First-principles data

At the hybrid DFT (HSE06) level, Ca₂Sn₃O₈ (space group C2/m) (uniaxial strain ∥ [010]: -2%) shows a calculated direct band gap of 4.723 eV.
At the MACE-MPA-0 (machine-learned potential) level, SrBi2Al2O7 (space group R32) shows a formation energy per atom of -2.4 eV/atom.
According to DFT (PBEsol), InGa₂Zn (space group P4/mmm) (remark: doubtful) has an average Fermi velocity of 12.28 10⁵ m/s.
At the GFN1-xTB (tight binding) level, indium nitride (InN) shows an atomic volume of 17 A^3/atom. Experiment gives InN (P63mc) a volume of 15.39 Å³/atom (diffraction).
At the PET-OMat-S (machine-learned potential) level, Zr3MoRu2 (space group P4/mmm) shows an atomic volume of 18 A^3/atom.
According to N12, FrCs₃Br₄ (space group Cmmm) (remark: without LO-TO splitting) has an ω_max(Γ) of 93 cm⁻¹.
According to DFT-LDA, CsRbCaBrI₃ (space group Imm2) has a formation energy per atom of -2.0 eV/atom.
At the hybrid DFT (HSE06) level, BaLaNi₂P₂ (space group P3̄m1) shows a formation energy per atom of -1.1 eV/atom.
At the hybrid DFT (HSE06) level, SbSO₃F (space group P2₁/m) shows a calculated bandgap of 5.0 eV.
At the PBEsol+DMFT level, Nb3Co4Zn (space group R-3m) shows a max. long-lived d moment (PM state) of 0.908 Bohr magnetons, a largest instantaneous d-shell magnetic moment of 1.761 Bohr magnetons and a mass enhancement factor of 2.286.
At the DFT (PBEsol) level, SnGe₃ (space group R3m) shows an atomic volume of 26 A^3/atom.
At the MACE-MPA-0+D3(BJ) (machine-learned potential) level, BiSb₃P₄S₄ (space group P1) (remark: without LO-TO splitting) shows an ω_max(Γ) of 415 cm⁻¹.
At the DFT-LDA level, Ga2Al2As3Bi (space group Fmm2) shows an atomic volume of 24 A^3/atom.
According to rVV10, PtGeS₂Se (space group C2/m) has a formation energy per atom of -0.4 eV/atom.
According to DFT-LDA, Ag3CuNi2Sn2 (space group Amm2) has a mean density of states in a window of roughly ±0.2 eV centred on EF of 0.481 states/eV per atom.
At the AM05 level, LiTiRhSi (space group F4̄3m) shows a lowest optical phonon frequency at Γ (imaginary shown as negative) of 250.3 cm⁻¹.
At the MACE-MPA-0 (machine-learned potential) level, WMoRuCo (space group Pmm2) shows a lowest optical phonon frequency at Γ (imaginary shown as negative) of 69.03 cm⁻¹.
At the r2SCAN+rVV10 level, Sn₂SeS₃ (space group R3̄m) shows a formation energy per atom of -0.6 eV/atom.
At the r2SCAN+rVV10 level, NiCu (space group Amm2) shows a net spin moment of 0.2 Bohr magnetons per atom.
According to HSEsol+SOC, MoPt₂ (space group Immm) (uniaxial strain ∥ [010]: -3%) has a calculated bandgap of 0.0 eV.
At the DFT (PBEsol) level, In₅NP₄ (space group R3m) (+3% [0001] uniaxial strain, lateral dimensions fixed) (remark: without LO-TO splitting) shows an ω_max(Γ) of 470 cm⁻¹.
At the TM level, Sr2PbS4 (space group P21/m) shows a formation energy per atom of -1.3 eV/atom.
According to DFT-LDA, 1T-titanium disulfide (space group P3̄m1) has a mean density of states in a window of roughly ±0.4 eV centred on EF of 0.259 states/eV per atom.
According to DFT (r2SCAN), Ni₃Ga₂Ge (space group P3̄m1) has a mean density of states in a window of roughly ±0.2 eV centred on EF of 0.331 states/eV per atom, an intraband plasma frequency ωp (isotropic average) of 6.238 eV, an ωp (basal plane) of 6.448 eV, a ρ0λ averaged over transport directions of 9.563 10⁻¹⁶ Ω m², a ρλ figure of merit for basal-plane transport of 8.989 10⁻¹⁶ Ω m² and a ρ0 × λ (∥ c) of 10.96 10⁻¹⁶ Ω m².
At the HSEsol level, CaLaNiCu (space group Amm2) (uniaxial strain ∥ [001]: -1.5%) shows an atomic volume of 23 A^3/atom.
At the vdW-DF-C09 level, Ba3Y4O9 (space group R3) (remark: doubtful) shows an atomic volume of 17 A^3/atom.
At the DFT (PBEsol) level, CaRh2O6 (space group P-31m) shows a mass density of 5.105 g/cm3, a mean nearest-neighbour distance of 1.981 angstrom, a length of lattice vector a of 5.160 angstrom, a unit-cell parameter c of 4.823 angstrom and a mean distance between the rhodium site and the 6 closest atoms of 1.934 angstrom.
At the DFT (r2SCAN) level, NiPt₅Cu₄Ga₂ (space group C2/m) (at a pressure of 8 GPa) shows a largest Ni–ligand distance in the first coordination shell of 2.687 angstrom and a volume strain εV of -3.463 %.
According to vdW-DF-C09, Li₄H₂O₂BrCl (space group Pm) has a formation energy per atom of -1.8 eV/atom.
According to LAK, Ag (space group Fm-3m) (-1.5% biaxial strain in the (111) plane) has an atomic volume of 19 A^3/atom. In the lab, unstrained Ag (Fm-3m) shows a volume of 17.05 Å³/atom (293 K, diffraction).
According to DFT-LDA, Sr₄Bi₂O (space group I4/mmm) has a formation energy per atom of -1.7 eV/atom.
At the optB88-vdW level, SnHgS₂ (space group C2) shows a formation energy per atom of -0.3 eV/atom.